Computed values

Within DFT-r2SCAN, In substituting for Si in SiGe (P3m1) (1 in 18) (remark: doubtful) is found to have a substitution energy of 0.84 eV.
The (11-20) surface of Hf3ZrN4 (R-3m) (4.8 Å film) was studied in DFT (LDA) (remark: doubtful: it includes the strain energy of another functional's geometry), where its surface formation energy equals 3.43 J m-2.
Within DFT (LDA), β-indium(II) selenide is found to have a calculated largest spacing between adjacent energy levels near the Fermi level of 0.235 eV and a calculated HOMO-LUMO energy gap ΔE_HL of 0.235 eV. When InSe (P63/mmc) is measured, the band gap is 1.34 eV (as the energy of the lowest free exciton, at 17 K, by optical absorption, on a single crystal).
Within DFT-PBEsol, substitutional Mo on the W site in hexagonal HfWN2 (P-6m2) (1 out of 9) is found to have an a of 2.919 Å, a unit-cell parameter c of 5.841 Å, a mean dopant-site bond length (CN = 6) of 2.160 Å and a relative change in volume per atom of -0.067 %.